Simulation summary

We ran LDA (VWN) on EuZnS$_{2}$ (R$\bar{3}$m) and found that its mean Fermi velocity ⟨v$_{F}$⟩ is 1.403 10⁵ m/s and its maximum site-projected spin moment is 6.773 μ_B. When FeNi$_{2}$ (Cmmm) ((100) plane strained biaxially by +1.5%) is calculated with PET-OMat-S (machine-learned potential), the mean atomic volume is 11 Å3/atom. When TiAl2 (Cmmm) is calculated with DFT-PBE, the DOS within ~0.2 eV of E$_{F}$ is 0.423 states/eV per atom. When CuZn2AlS4 (I-42m) is calculated with PET-MAD-S 1.6 (machine-learned potential), the polycrystalline shear modulus in the Voigt-Reuss-Hill approximation is 32.73 GPa, the Young's modulus (Voigt–Reuss–Hill average) is 85.93 GPa, the elastic constant C$_{11}$ is 102.2 GPa, the elastic constant C$_{12}$ is 62.52 GPa, the elastic constant C$_{13}$ is 63.90 GPa and the elastic constant C$_{33}$ is 102.9 GPa. When CsLi$_{2}$Sb (Fm$\bar{3}$m) is calculated with DFT-r2SCAN (remark: doubtful; without LO-TO splitting), the highest Γ-point phonon frequency is 188 cm^-1. We ran DFT-PBE on CsBrF (I4/mmm) ((001) plane strained biaxially by -1.5%) (remark: doubtful) and found that its hole effective mass m$_{h}$* harmonically averaged over directions is 2.705 m0. When Nb$_{2}$AgCu$_{3}$ (P3m1) is calculated with DFT-r2SCAN, the mean atomic volume is 15 Å3/atom. We ran DFT-r2SCAN on Zn4TeSSe2 (P3m1) ((0001) biaxial strain, ε = -1%) and found that its mean atomic volume is 23 Å3/atom. When CrSBr (Pmmn) is calculated with vdW-DF, the maximum site-projected spin moment is 2.966 μ_B. As measured, CrSBr (Pmmn) has an ordered moment of 3.09 μB (for Cr, at 1.8 K, by neutron diffraction, on a powder). We ran DFT (LDA) on SnSiO$_{4}$ (Cmmm) and found that its softest optical mode frequency at q = 0 (negative if unstable) is 135.8 cm^-1, its relative permittivity ε$_{r}$ (electronic contribution, averaged over directions) is 4.033 and its mean long-wavelength refractive index is 2.008. When tetragonal rutile tin(IV) oxide ((001) plane strained biaxially by -3%) is calculated with PET-OMat-S (machine-learned potential), the mean atomic volume is 12 Å3/atom. Experiment gives unstrained SnO2 (P42/mnm) a volume of 11.92 Å³/atom (diffraction). We ran WC on magnesium manganese(III) oxide (Fddd) and found that its calculated E$_{g}$^dir is 1.047 eV.